TaTiSi2As2 (space group P4mm)
functional: r²SCAN
average volume per atom: 16 Å3/atom

TiIrGe (space group P-6m2)
functional: r²SCAN
cell length a: 4.254 Å
length of lattice vector c: 2.865 Å
ρ_calc: 11.57 g/cc
mean nearest-neighbour distance: 2.585 Å
min. Ti–1NN distance: 2.843 Å
largest Ti–ligand distance in the first coordination shell: 2.865 Å

Ti4AlC2S (space group P-6m2)
functional: GGA-PBEsol
remark: without LO-TO splitting
maximum zone-center phonon frequency (no LO-TO splitting): 648 cm⁻¹

ordered Zn0.5Cd0.5Ga2O4 (space group C2/m), under +2.4% shear between [001] and [010]
functional: r²SCAN
strain energy: 1.058 meV atom⁻¹
shearing stress (τ): 1.305 GPa

Ca4ScGa5O13 (calcium scandium gallium oxide) (space group I-4)
functional: r²SCAN
remark: doubtful
hole conductivity effective mass (directional harmonic mean): 6.485 m0

ordered In0.5Al0.5Te (space group R-3m)
functional: MACE-MPA-0 (machine-learned potential)
formation energy: -0.3 eV per atom

nickel ditelluride (space group Pa-3)
functional: DFT-LDA
average volume per atom: 20 Å3/atom
lab value: NiTe2 (P-3m1): volume = 22.94 Å³/atom (diffraction)

VPt3 intermetallic (space group Pm-3m)
functional: GAM
remark: doubtful
magnetic moment per atom: 0.3 μB/atom
lab value: saturation moment per atom = 0.025 μB (4.2 K, high-field magnetization to 150 kOe)

MnFe2Co3 intermetallic (space group P4/mmm), biaxial ε∥ = +2.4%, (110) plane
functional: r²SCAN
D(E) averaged from about 0.2 eV below to about 0.2 eV above EF: 0.238 states/eV per atom
spin polarisation of the electronic states near the Fermi level: 21.30 %
maximum local spin moment: 3.448 μ_B
strain energy: 16.55 meV atom⁻¹
mean biaxial stress (tension positive): 8.987 GPa

Ag2CuPSe4 (space group I-4)
functional: GGA-PBEsol
formation energy: -0.1 eV per atom

Hf2TiInC (hafnium titanium indium carbide) (space group P4/mmm)
functional: PET-OMat-S (machine-learned potential)
remark: without LO-TO splitting
maximum zone-center phonon frequency (no LO-TO splitting): 597 cm⁻¹

BaZnTiSe4 (space group P4/nbm)
functional: GGA-PBEsol
remark: without LO-TO splitting
maximum zone-center phonon frequency (no LO-TO splitting): 349 cm⁻¹

AsSeCl (space group C2/m)
functional: DFT-LDA
remark: without LO-TO splitting
maximum zone-center phonon frequency (no LO-TO splitting): 284 cm⁻¹

PbB2SeS3 (space group C2)
functional: GGA-PBEsol
longitudinal wave speed cL in a polycrystal: 4.165 km/s
transverse elastic wave velocity in the polycrystal: 2.318 km/s
Debye temperature (elastic): 285.9 K

Ru7Pd intermetallic (space group Im-3m), lattice parameters set to Fe7Pd values
functional: HSE
lowest Γ-point phonon frequency excluding acoustic modes (imaginary reported as negative): -337.4 cm⁻¹

InGa3P3As (space group P3m1)
functional: r²SCAN
cell length a: 3.959 Å
length of lattice vector c: 13.09 Å
ρ_calc: 4.595 g/cc
mean nearest-neighbour distance: 2.401 Å

RbBrF2 (space group P6_3/mmc)
functional: GGA-PBEsol
remark: without LO-TO splitting
maximum zone-center phonon frequency (no LO-TO splitting): 507 cm⁻¹

Rb2PdF2I2 (space group Pmm2)
functional: r²SCAN
remark: doubtful
hole conductivity effective mass (directional harmonic mean): 1.266 m0

Al7PAs4Sb2 (space group R3m)
functional: GGA-PBEsol
transverse elastic wave velocity in the polycrystal: 3.112 km/s
Debye temperature (elastic): 356.5 K

Mg2Rh (space group I4/mcm)
functional: TPSS
D(E) averaged from about 0.2 eV below to about 0.2 eV above EF: 0.367 states/eV per atom

CsPSSe2 (space group Immm), +1.6% uniaxial strain along [100]
functional: r²SCAN
lowest Γ-point phonon frequency excluding acoustic modes (imaginary reported as negative): 28.26 cm⁻¹

CsGaSe2 (cesium gallium selenide) (space group C2/c)
functional: r²SCAN50
calculated bandgap energy: 5.9 eV

RhCu2Al intermetallic (space group F-43m)
functional: GGA-PBEsol
lowest Γ-point phonon frequency excluding acoustic modes (imaginary reported as negative): 162.4 cm⁻¹

Ta3In intermetallic (space group P4/mmm)
functional: HISS+SOC
D(E) averaged from about 0.2 eV below to about 0.2 eV above EF: 0.473 states/eV per atom
average band velocity magnitude at EF: 4.081 10⁵ m/s
Voigt–Reuss–Hill shear modulus: 91.57 GPa
Young's modulus E in the Hill approximation: 234.8 GPa
elastic tensor component C11: 267.1 GPa
elastic tensor component C12: 160.7 GPa